DFT results

Crystal, Symmetry, System, Theory, Remark, Result, lab value
Ga2Al5As4Bi3, No. 160, -, PET-OMAD-S (machine-learned potential), -, bulk modulus 52 GPa, -
ScAuAg, No. 123, -, PBEsol, -, bulk modulus 122 GPa, -
ScLaRu2O6, C2/m, -, MACE-MPA-0 (machine-learned potential), -, lowest q = 0 optical phonon frequency ν_opt (minus sign if imaginary) -262.1 1/cm, -
CdNi5, P-62m, -, MACE-MPA-0 (machine-learned potential), without LO-TO splitting, maximum zone-center phonon frequency (no LO-TO splitting) 248 1/cm, -
NiRuF6, No. 149, under uniaxial strain of -3% in the [1-100] direction, PBEsol, -, density of states within about 0.2 eV of the Fermi energy 0.600 states/eV per atom; spin polarization around the Fermi energy -99.83 %; maximum local spin moment 1.690 μB; strain energy 2.822 meV per atom; σ_uniaxial (tensile > 0) -2.493 GPa, -
EuSrTi2O6, No. 121, -, HSE12s, -, magnetic moment per atom 0.70 Bohr magnetons per atom, -
BaCuSn3, No. 107, -, SevenNet-l3i5 (machine-learned potential), without LO-TO splitting, maximum zone-center phonon frequency (no LO-TO splitting) 132 1/cm, -
TlOBr, Pmmn, -, r2SCAN+D3(BJ), -, polycrystalline shear modulus in the Voigt-Reuss-Hill approximation 15.22 GPa; E_Hill 39.23 GPa; ν (Hill average) 0.289, -
PbZn2STe2, No. 44, -, SCAN, -, computed electronic band gap 1.06 eV, -
NaCa2Ga4, No. 71, "-2.25% biaxial strain in (100), no Poisson relaxation", MACE-MPA-0 (machine-learned potential), doubtful: it relaxed to a cell whose proportions differ from the given one's by over 8%, strain energy 7.132 meV per atom; average of the two in-plane principal stresses (tension taken as positive) -2.326 GPa, -
VRhAuZn, No. 119, lattice parameters set to TaRhAuZn values, PBEsol, -, magnetic moment per atom 0.31 Bohr magnetons per atom, -
NpOSe, No. 129, under uniaxial strain of +0.8% in the [100] direction, HSE06, "doubtful: the cells may be in different spin or electronic states, so their differences needn't come from the stated change", maximum local spin moment 3.098 μB, -
Mg2As2O7, No. 2, lattice parameters set to Mg2V2O7 values, HSE06, -, computed electronic band gap 4.90 eV, -
Ti3MoAl2, P-3m1, -, HSEsol, "doubtful: the average over energy may be far from the value at the Fermi level itself, and can even change the other way", density of states within about 0.2 eV of the Fermi energy 0.218 states/eV per atom, -
Pt4AuZn3, No. 139, -, r2SCAN, -, crystal density 16.44 g/cc; mean distance to the closest neighbouring atom 2.680 Å; a 4.030 Å; c-axis lattice parameter 14.60 Å; average Au-site bond length (12 nearest neighbors) 2.814 Å, -
Pt7NiGe4, No. 12, -, optPBE-vdW, -, volume 15.8 Å³/atom, -
BaSrTi2O6, P4/mmm, -, PBE0, -, computed min. direct gap 4.134 eV, "BaSrTi2O6 (alloy, Pm-3m): smallest direct gap = 3.96 eV (film, optical transmittance)"
BaAgPb6, No. 123, -, MS2, -, density of states within about 0.2 eV of the Fermi energy 0.383 states/eV per atom, -
WCo2Ni, No. 123, under uniaxial strain of -1.2% in the [001] direction, r2SCAN+rVV10, "doubtful: the average over energy may be far from the value at the Fermi level itself, and can even change the other way", density of states within about 0.2 eV of the Fermi energy 0.510 states/eV per atom, -
PbBi2O6, No. 162, 7.5 GPa, r2SCAN, -, volume 14.8 Å³/atom, -
Ca3NiVO6, No. 167, -, PBEsol, doubtful, formation energy per atom -2.52 eV atom⁻¹, -
BaAgAl6, P4/mmm, -, PET-OMAD-S (machine-learned potential), without LO-TO splitting, maximum zone-center phonon frequency (no LO-TO splitting) 364 1/cm, -
Y3SiC, No. 221, -, PET-OMat-S (machine-learned potential), -, longitudinal wave speed cL in a polycrystal 6.079 km s⁻¹; aggregate shear-wave velocity VS 3.760 km s⁻¹; Debye temperature from elastic wave velocities 440.3 K, -
ordered W0.75Mo0.25O3, No. 47, under biaxial strain of +1.6% in the (010) plane, PBEsol, -, strain energy 9.001 meV per atom; average of the two in-plane principal stresses (tension taken as positive) 6.644 GPa, -
Nb2S5, Pmma, -, HSE06, -, computed electronic band gap 0.00 eV, -
Sr2AgO2Cl, No. 166, -, HSE06+BSE, -, binding energy of the first direct exciton 1.272 eV; photon energy of the first optically allowed exciton resonance 3.647 eV; strong optical absorption onset E_onset at 10 μm⁻¹ 3.690 eV; reflectance at 589 nm 11.78 %; 589 nm refractive index 2.045, -
ZnZrO3, I4/mcm, -, TPSSh, -, computed electronic band gap 1.56 eV, -
SiO2, No. 1, -, HSE06, -, d_max from Si to its first coordination shell 1.635 Å, -
TiNbCo4, Pmma, -, r2SCAN, doubtful, crystal density 8.211 g/cc; mean distance to the closest neighbouring atom 2.501 Å, -
NbC, No. 225, lattice parameters set to HfC values, LDA, -, bulk modulus 229 GPa, "unstrained NbC (NaCl type, Fm-3m): bulk modulus = 311 GPa"
KCuC2, No. 123, -, PBEsol, -, C13 1.17 GPa; C33 359.7 GPa; C44 2.13 GPa; optical transition energy (median) 4.042 eV; ν (Hill average) 0.289, -
Ti2FePd9, No. 123, -, EAM (force field), -, volume 15.1 Å³/atom, -